How well do first-principles methods describe TmMgGa (P-62m)?

### Volume
| source | value | notes |
|---|---|---|
| r²SCAN+rVV10 | 21.34 Å³/atom | calculated |
| r2SCAN | 21.59 Å³/atom | calculated |
| PBE | 21.98 Å³/atom | calculated |
| expt. | 21.75 Å³/atom | diffraction |